crystal & symmetry & case & experimental value & functional & remark & result \\
\hline
Au3Sn2(010) surface & Fdd2, No. 43 & 7.0 Å film & - & MACE-MPA-0 (machine-learned potential) & - & surface energy γ 0.41 J m⁻² \\
HfZr2CN2 & I4/mmm & (110) surface, 9.1 Å film & - & HSE06 & doubtful: it includes the strain energy of another functional's geometry & surface energy γ 1.59 J m⁻² \\
Zr2TaGe6 & C222 & - & - & PET-MAD-S 1.6 (machine-learned potential) & - & compression modulus 114 GPa \\
β-GaSe & P63/mmc & Fe substituting for Ga, 1 in 16 & undoped GaSe (P63/mmc): band gap = 2.0 eV & r2SCAN+rVV10 & - & calculated largest energy gap near the Fermi level 0.441 eV; calculated HOMO-LUMO gap 0.067 eV \\